crystal	space group	case	method	theoretical electronic band gap [eV]	expt.
orthorhombic MgBaF₄	Cmcm, orthorhombic	+3% uniaxial strain along [010]	LDA	6.55	unstrained MgBaF4 (Cmc21): optical gap 9.5 eV (absorption onset from transmission and excitation spectra)